DFT results

Calculations on monoclinic ordered SnSe0.25S0.75 (space group Pm) ((010) in-plane biaxial strain of -1.2%) with HSE06 yield a unit-cell parameter a of 5.986 Å, a cell parameter along the b axis of 4.075 Å, a cell length c of 8.651 Å, a D_calc of 5.380 g/cm^3, a mean nearest-neighbour (NN) spacing of 2.643 Å and a distance from selenium to the closest atom in its first coordination shell of 2.767 Å.
Calculations on tetragonal BaIn6Si2 (space group P4/mmm) with r2SCAN (remark: doubtful: the k-mesh, or the interpolation on it, may be too coarse) yield a unit-cell parameter a of 4.699 Å and a cell length c of 10.60 Å.
Calculations on orthorhombic MoFeB2 (space group Pnma) with r2SCAN yield a unit-cell parameter a of 5.223 Å, a cell parameter along the b axis of 3.184 Å, a cell length c of 8.815 Å, a D_calc of 7.857 g/cm^3 and a mean nearest-neighbour (NN) spacing of 1.976 Å.
Calculations on tetragonal Mg5RhAg (space group P4/mmm) with r2SCAN yield a unit-cell parameter a of 4.568 Å, a cell length c of 6.589 Å, a D_calc of 4.014 g/cm^3 and a mean nearest-neighbour (NN) spacing of 2.763 Å.
Calculations on trigonal W2MoS2Se2Te2 (space group P3m1) with r2SCAN+D3(BJ) yield a unit-cell parameter a of 3.320 Å, a cell length c of 20.47 Å, a D_calc of 7.999 g/cm^3 and a mean nearest-neighbour (NN) spacing of 2.554 Å.
Calculations on orthorhombic TiZr2C2 (space group Immm) ((001) in-plane biaxial strain of +3%) with r2SCAN yield a unit-cell parameter a of 3.321 Å, a cell parameter along the b axis of 4.849 Å, a cell length c of 9.401 Å, a D_calc of 5.579 g/cm^3, a mean nearest-neighbour (NN) spacing of 2.248 Å and a distance from titanium to the closest atom in its first coordination shell of 2.245 Å.
With r2SCAN, we obtain for trigonal Hf9Ta2NbO3 (space group P-3m1) (-2.25% [0001] uniaxial strain) a unit-cell parameter a of 6.291 Å, a cell length c of 7.500 Å, a D_calc of 13.63 g/cm^3, a mean nearest-neighbour (NN) spacing of 2.381 Å, a distance from oxygen to the closest atom in its first coordination shell of 2.203 Å and a longest O bond length in the first coordination shell of 2.206 Å.
Experimentally, unstrained Pb4Ga4GeS12 (P-421c) has a = 12.673, c = 6.128 Å. Experimentally, unstrained Pb4Ga4GeS12 (tetragonal, P-421c) has a density of 5.281 g/cm³ (calculated from X-ray cell). Calculations on tetragonal Pb4Ga4GeS12 (space group P-421c) ((001) in-plane biaxial strain of +2.4%) with HSE06 yield a unit-cell parameter a of 13.15 Å, a cell length c of 6.160 Å, a D_calc of 4.881 g/cm^3, a mean nearest-neighbour (NN) spacing of 2.375 Å, a distance from lead to the closest atom in its first coordination shell of 2.800 Å and a longest Pb bond length in the first coordination shell of 3.749 Å.
Calculations on tetragonal UCoP2 (space group P4/nmm) (+3% [001] uniaxial strain) with PBEsol yield a unit-cell parameter a of 3.611 Å, a D_calc of 9.771 g/cm^3, a mean nearest-neighbour (NN) spacing of 2.456 Å, a distance from uranium to the closest atom in its first coordination shell of 2.808 Å, a longest U bond length in the first coordination shell of 3.066 Å and an average lateral strain of -0.965 %.
Calculations on tetragonal Hf2GeSiO8 (space group I-4) with r2SCAN yield a unit-cell parameter a of 4.780 Å, a cell length c of 10.45 Å, a D_calc of 8.147 g/cm^3, a mean nearest-neighbour (NN) spacing of 1.781 Å, a distance from silicon to the closest atom in its first coordination shell of 1.659 Å and a longest Si bond length in the first coordination shell of 1.659 Å.
Calculations on monoclinic SbS2 (space group C2/m) with r2SCAN+D3(BJ) yield a unit-cell parameter a of 15.28 Å, a cell parameter along the b axis of 3.902 Å, a cell length c of 11.56 Å, a D_calc of 4.329 g/cm^3, a mean nearest-neighbour (NN) spacing of 2.332 Å and an angle between the a and c axes of the conventional cell of 124.1 deg.
With PBEsol, we obtain for rhombohedral Fe2Sb3 (space group R-3c) ((0001) in-plane biaxial strain of +0.75%) a unit-cell parameter a of 6.408 Å, a cell length c of 15.91 Å, a D_calc of 8.400 g/cm^3, a mean nearest-neighbour (NN) spacing of 2.505 Å, a distance from iron to the closest atom in its first coordination shell of 2.505 Å and an out-of-plane strain ε_⊥ for the (0001) orientation of -0.857 %.